Calculated properties

Within DFT (PBE), cubic ordered Ni$_2$Si$_{0.5}$Ge$_{0.5}$O$_4$ [F$\bar{4}$3m] (-4.5% biaxial strain in the (001) plane, other dimensions held) is found to have a net moment of 0.57 μB/atom.
Within DFT (PBE), cubic ScCd$_3$Ag$_4$ [Im$\bar{3}$m] is found to have a density of states at the Fermi level of 0.508 states/eV per atom.
Within BLYP, orthorhombic ordered CuIn$_{0.5}$Ga$_{0.5}$O$_2$ [Pnnm] (+2% biaxial strain in the (100) plane) is found to have an energy relative to the unstrained cell of 7.955 meV/atom and a mean in-plane stress, positive in tension of 4.584 GPa.
As measured, NbC (Fm-3m) has a density of 7780 kg/m³ (298 K). hexagonal NbC [P6$_3$/mmc] was studied in DFT (PBEsol), where its density equals 7.512 g/cm³, its mean distance to the nearest neighbour equals 2.267 Å, its lattice constant a equals 3.116 Å, its lattice constant c equals 5.516 Å and its mean distance from the C site to its 6 nearest neighbours equals 2.267 Å.
cubic ordered Sn$_{0.125}$Si$_{0.375}$Ge$_{0.5}$ [P$\bar{4}$3m] (-2% biaxial strain in the (001) plane) was studied in DFT (PBEsol), where its energy relative to the unstrained cell equals 7.900 meV/atom and its mean in-plane stress, positive in tension equals -2.760 GPa.
orthorhombic ordered Si$_{0.5}$Ge$_{0.5}$ [Pmma] (+0.5% biaxial strain in the (001) plane) was studied in PET-OMat-S (machine-learned potential), where its volume equals 22.1 Å³/atom.
Within DFT (PBEsol), TiBiFe2O6 [R3] (remark: not the ground state; doubtful: the result may have an error that comes from the set-up or the analysis) is found to have a longest distance from Fe to its first shell of neighbours of 2.185 Å.
Within DFT (PBE), monoclinic TaW$_3$CN$_3$ [Cm] is found to have a density of states within about 0.2 eV of the Fermi level of 0.520 states/eV per atom.
Measurements on unstrained CoFe (Pm-3m) find a volume of 11.66 Å³/atom (diffraction). Within DFT (PBEsol), hexagonal CoFe [P$\bar{6}$m2] (+1% uniaxial strain along [0001]) (remark: doubtful) is found to have a volume of 9.9 Å³/atom.
Within DFT-LDA, a sheet of TaSe2 is found to have an energy of formation of -0.78 eV/atom.
Measurements on unstrained CsI (Pm-3m) find a highest zone-centre phonon of 63.7 cm⁻¹ (give or take 1.7). CsI [Fm-3m] (+3% biaxial strain in the (001) plane) was studied in DFT (PBE) (remark: without LO-TO splitting), where its top optical phonon equals 59 cm-1.
In the lab, C (Fd-3m) shows a band gap of 5.4 eV (diamond, 300 K). Within DFT (PBE), cubic diamond (C) is found to have a calculated band gap of 4.13 eV.